Within PET-OMat-S (machine-learned potential), Ta4CuNi2 (Cmmm) is found to have a mean atomic volume of 14.9 A^3/atom.
Within r²SCAN+D3(BJ), Ca₆SnO₈ (calcium tin oxide) (#225) (at a pressure of 1.5 GPa) is found to have a mean atomic volume of 14.1 A^3/atom.
Within PET-OMat-S (machine-learned potential), Hf₂Zr₂CN₃ (#25) is found to have a formation enthalpy of -1.64 eV/atom.
Within DFT (LDA), AlInV2O8 (C2/m) (remark: doubtful) is found to have a CBM effective mass of 4.80 m_0.
Within BEEF-vdW, Pd3Ir3GeSi2 (P-6) is found to have a mean atomic volume of 14.9 A^3/atom.
AgCu₂Sn₂ intermetallic (#187) was studied in DFT (r2SCAN), where its electronic DOS in a window of about ±0.2 eV centered on the Fermi energy equals 0.348 states/eV per atom.
HgZnSeS (#9) (ε = +2.4% along [010], all other strain components zero) was studied in MACE-MPA-0 (machine-learned potential), where its strain energy equals 3.680 meV atom⁻¹ and its uniaxial normal stress (compression negative) equals 1.921 GPa.
Within DFT (LDA), TaRh₂Al intermetallic (#123) is found to have a formation enthalpy of -0.83 eV/atom.
Within mBJ, LiNbRhIn intermetallic (#216) is found to have a CBM effective mass of 0.27 m_0.
h-BN (at a pressure of 2 GPa) was studied in GFN1-xTB (tight binding), where its mean atomic volume equals 8.4 A^3/atom. Measurements on BN (P63/mmc) at ambient pressure find a volume of 9.04 Å³/atom (diffraction).
SbTeSe (#12) was studied in PET-OMAD-S (machine-learned potential), where its isotropic shear modulus μ (Hill approximation) equals 12.77 GPa, its E_VRH equals 33.51 GPa, its ν (Hill average) equals 0.312, its aggregate compressional wave velocity VP equals 2.698 km/s, its transverse sound velocity vt of the polycrystalline aggregate equals 1.410 km/s and its θD from elastic constants equals 154.1 K.
PdCu₃ intermetallic (#194) was studied in DFT (r2SCAN), where its formation enthalpy equals -0.09 eV/atom.
Within DFT (LDA), B1 AlN (-3% (110) biaxial strain) is found to have a mean atomic volume of 7.7 A^3/atom. Experiment gives unstrained AlN (P63mc) a volume of 10.43 Å³/atom (diffraction).
CuBiOTe (P4/nmm) (-1.5% uniaxial strain along [100]) was studied in DFT (r2SCAN), where its c-axis lattice parameter equals 9.704 Å, its mass per unit volume equals 8.889 g/cc, its average nearest-neighbour interatomic distance equals 2.488 Å, its min. O–1NN distance equals 2.336 Å, its maximum first-shell O–neighbour separation r_max equals 2.356 Å and its mean transverse normal strain equals 0.472 %. In the lab, unstrained CuBiOTe (P4/nmm) shows a = 4.035, c = 9.516 Å (polycrystal, X-ray diffraction).
Cs₆OPo₂ (#164) was studied in DFT (r2SCAN) (remark: without LO-TO splitting), where its ω_max(Γ) equals 213 cm⁻¹.
Sc₂HfAg intermetallic (#123) was studied in optB88-vdW, where its mean atomic volume equals 21.2 A^3/atom.
Pt₅Se₆Te₄ (#156) (at a pressure of 1 GPa) was studied in r²SCAN+D3(BJ), where its cell parameter a equals 3.870 Å, its c-axis lattice parameter equals 25.02 Å, its mass per unit volume equals 10.02 g/cc, its average nearest-neighbour interatomic distance equals 2.582 Å, its min. Se–1NN distance equals 2.548 Å and its maximum first-shell Se–neighbour separation r_max equals 2.570 Å.
KBeP (potassium beryllium phosphide) (#187) was studied in vdW-DF2, where its lowest zone-centre optic mode frequency (negative when imaginary) equals 124.0 cm⁻¹.
Within hybrid DFT (HSE06), Cd₂La₃In intermetallic (#123) (remark: doubtful: it includes the strain energy of another functional's geometry) is found to have a formation enthalpy of -0.47 eV/atom.
Ta₂V₂C₃ (tantalum vanadium carbide) (#160) (lattice fixed to that of Ta₂Nb₂C₃) was studied in hybrid DFT (HSE06), where its electronic DOS in a window of about ±0.2 eV centered on the Fermi energy equals 0.256 states/eV per atom.
Within rev-vdW-DF2, SnZnSe₂ (tin zinc selenide) (#186) is found to have a mean atomic volume of 28.7 A^3/atom.
Ga₇PAs₆ (#119) (lattice fixed to that of Ga₇PSb₆) was studied in DFT (r2SCAN), where its calculated band gap equals 0.00 eV.
Within DFT (r2SCAN), KNaYScTe₄ (#10) (remark: without LO-TO splitting) is found to have an ω_max(Γ) of 217 cm⁻¹.
CdPtH₆ (cadmium platinum hydride) (#148) was studied in mBEEF, where its mean atomic volume equals 10.1 A^3/atom.